First-principles data

LDA run on aluminum chloride (AlCl3), Zn at the Al position (Zn_Al) in a sheet, 1/8 substitution finished: computed largest eigenvalue gap in the neighborhood of the Fermi level = 5.139 eV, computed HOMO-LUMO energy gap ΔE_HL = 0.000 eV
r2SCAN+SOC run on ScPt3Al2(10-10) surface (space group P63/mmc), film thickness 3.7 Å finished: computed VBM–CBM gap = 0.00 eV
EV93 run on Fe5Si (space group P-3m1) finished: density of states N(E) averaged over approximately E_F ± 0.2 eV = 0.723 states/eV per atom, spin polarization ratio near the Fermi energy = -19.54 %, maximum spin magnetic moment on a single atom = 2.406 Bohr magnetons
HSE06 run on dizirconium silicide (Zr2Si) (space group I4/mcm), Na at the Si position (Na_Si), dopant: Na, 12.5% finished: density of states N(E) averaged over approximately E_F ± 0.4 eV = 0.424 states/eV per atom
LDA run on CaTi2WO8(010) surface (space group C2/m), film thickness 9.6 Å (remark: doubtful: it includes the strain energy of another functional's geometry) finished: specific surface energy = 1.16 J/m2
r2SCAN+SOC run on MoBiO4 (space group Pnc2), (010) surface, 5.4 Å film finished: density of states N(E) averaged over approximately E_F ± 0.2 eV = 0.206 states/eV per atom, maximum spin magnetic moment on a single atom = 0.579 Bohr magnetons, maximum magnitude of the site-projected orbital moment = 0.026 Bohr magnetons
optB86b-vdW run on MgSc2Ir, (110) film, film thickness ~9 Å, plane indexed on the ordered lattice finished: density of states N(E) averaged over approximately E_F ± 0.2 eV = 0.782 states/eV per atom
LDA run on Nb2W4Mo3 (space group P-3m1) finished: density of states N(E) averaged over approximately E_F ± 0.2 eV = 0.478 states/eV per atom
MACE-MPA-0 (machine-learned potential) run on Ag2BiO3 (space group Pnn2), P at the O position (P_O) (site 1 of 3), 1/12 substitution finished: ΔE_sub = 2.02 eV
r2SCAN+D3(BJ) run on Ni3GaTe2 (space group P63/mmc), sheet, 4-layer stack finished: electron work function = 4.37 eV
PBEsol run on FeCoAs4 (space group P2/m), Si at the As position (Si_As) (next to 1 As, 2 Co and 1 Fe), 1/16 substitution (remark: doubtful: the average over energy may be far from the value at the Fermi level itself, and can even change the other way) finished: density of states N(E) averaged over approximately E_F ± 0.4 eV = 0.381 states/eV per atom
r²SCAN run on Ir5Rh3 (space group Cmmm), Ag substituting for Rh (next to 10 Ir and 2 Rh), 1 in 12 finished: unit-cell edge length a = 7.666 Å, unit-cell parameter b = 7.680 Å, unit-cell parameter c = 3.833 Å, mean distance between the dopant and its 12 nearest neighbours = 2.753 Å, ΔV_atom/V_atom = 0.666 %
r²SCAN run on CuZn8 (space group I4/mmm), In at the Zn position (In_Zn) (next to 2 Cu and 10 Zn), 1/24 substitution finished: density of states N(E) averaged over approximately E_F ± 0.4 eV = 0.304 states/eV per atom
HSE06 run on SrCaSn (space group Pnma) finished: average volume per atom = 35.3 Å³ per atom [lab value: volume = 35.12 Å³/atom (diffraction)]
HSE06 run on ScTl2BiS4 (space group P2/m), neutral H interstitial, 32-atom cell finished: computed largest eigenvalue gap in the neighborhood of the Fermi level = 1.255 eV, computed HOMO-LUMO energy gap ΔE_HL = 0.000 eV
LDA run on SbSeCl (space group R-3m), sheet, 5-layer stack finished: hole effective mass m_h* harmonically averaged over directions = 6.665 m0